Computed values

At the r²SCAN level, Pb5Ru8O26 (space group No. 166) shows a shear modulus of 81 GPa and a Young's modulus of 204 GPa.
According to r²SCAN, MgSiF6 (space group Fm-3m) has a density of 2.82 g/cm³, an energy above competing phases of 9 meV/atom and a cohesive energy of 5.06 eV/atom.
At the HSE06 level, Si shows a complexity factor of the holes in HSE06 of 3.4, a hole mass in HSE06, in the lightest direction of 0.37 mₑ, a hole mass in HSE06, in the heaviest direction of 0.37 mₑ, a least vertical distance from the holes' band to the next, near its edge, in HSE06 of 0.00 eV, an assured complexity factor of the holes in HSE06 of 3.4 and an assured density-of-states mass of the holes in HSE06 of 0.85 mₑ.
According to r²SCAN, V3(PO4)2 (space group P4332) has a bulk modulus of 146 GPa.
At the r²SCAN level, LiSrGaAl2N4 (space group No. 2) shows a density of 4.31 g/cm³, an energy above competing phases of 4 meV/atom and a cohesive energy of 4.76 eV/atom.
According to PBEsol, Lu3Y3MoAs2 (space group No. 189) has a density of 8.09 g/cm³, an energy above competing phases of 31 meV/atom and a states at Fermi level of 0.66 per eV per atom.
At the r2SCANh level, BaSnAs2 (space group No. 140) shows a volume of 28.6 Å³ per atom.
At the r²SCAN level, Co14Al (space group No. 136) shows a shear modulus of 62 GPa and a Young's modulus of 169 GPa.
According to r²SCAN, Pb8Zr6TaMoO24 (space group No. 146) has a theoretical band gap of 1.14 eV.
At the r²SCAN level, Hf3N4 (space group No. 55) shows a volume of 11.9 Å³ per atom. As measured, Hf3N4 (I-43d) has a volume of 10.75 Å³/atom (diffraction).
According to r²SCAN, Ba2NiTiO6 (space group No. 160) has a shear modulus of 72 GPa and a Young's modulus of 183 GPa.
According to r2SCAN+rVV10, Al3AsTe3 (space group C2221) has a theoretical band gap of 1.35 eV.
At the PBEsol level, a (1 3 0)-oriented surface of CrB-type TaB shows a surface energy of 3.85 J/m².
According to r²SCAN, a (1 0 0)-oriented surface of HfTi2N3 (space group No. 63) has a surface energy of 1.55 J/m².
According to r²SCAN, LuVO4 (space group No. 63) has a net magnetic moment of 0.00 μB per atom.
At the r²SCAN level, Na2In2Te3 (space group No. 12) shows a volume of 33.6 Å³ per atom.
According to G0W0@r2SCAN, Si12C11 (space group No. 21) (start: r²SCAN) has a least direct gap by G0W0 from r2SCAN of 2.76 eV and an excess of the least direct gap over the band gap by G0W0 from r2SCAN of 0.75 eV.
According to r²SCAN, TiNb4Si2Sb (space group No. 140) has a theoretical band gap of 0.00 eV.
At the r²SCAN level, a (1 0 1)-oriented surface of LiCaYMoO6 (space group No. 7) shows a surface energy of 1.00 J/m².
At the r²SCAN level, CaRuAl2 (space group No. 63) shows a bulk modulus of 55 GPa.
At the r2SCAN+rVV10 level, InAlTeO6 (space group P312) shows a shear modulus of 95 GPa and a Young's modulus of 244 GPa.
At the derived from a search for surface states (r2SCAN+rVV10) level, CaDy2Se4 (space group P2/m) (remark: 4f levels left out) shows a share of the crystal's semilocal gap that the face keeps of 100 %.
According to r2SCAN+U, MgZnMnO4 (space group No. 91) has a bulk modulus of 177 GPa.
At the r²SCAN level, AgInSi2O6 (space group No. 15) shows a shear modulus of 50 GPa and a Young's modulus of 131 GPa.
According to r²SCAN, MgSc5Nb6O24 (space group No. 2) has a formation energy of -3.22 eV per atom.
According to HSE06, as a correction to r2SCAN+rVV10, a (0001)-oriented surface of ScAlTeS2 (space group No. 164) (remark: about 2.3 eV less on a face of like energy) has an ionisation energy by HSE06 at the most stable face of 7.76 eV and an electron affinity by HSE06 of 5.15 eV.
At the r²SCAN level, Ti4Ni3Pd9 (space group P63/mmc) shows a density of 9.83 g/cm³, an energy above competing phases of 40 meV/atom, a cohesive energy of 4.92 eV/atom and a states at Fermi level of 0.32 per eV per atom.
According to HSE06, Cs2CuVSe4 (space group No. 70) has a theoretical band gap of 1.97 eV.
At the r2SCAN+U level, HgCrO4 (space group No. 141) shows a theoretical least direct gap of 2.15 eV.
At the r2SCAN+rVV10 level, LiMg2InO4 (space group No. 65) shows a theoretical least direct gap of 3.89 eV.
According to HSE06+D3, ZnMnTe2 (space group R3m) has a volume of 29.0 Å³ per atom.
According to r2SCAN's harmonic phonons, CaMgMo6S8 (space group P1) has a zero-point shift of the gap at a fixed lattice, with r2SCAN's phonons of -93 meV and a shift of the gap at 300 K at a fixed lattice, with r2SCAN's phonons of -168 meV.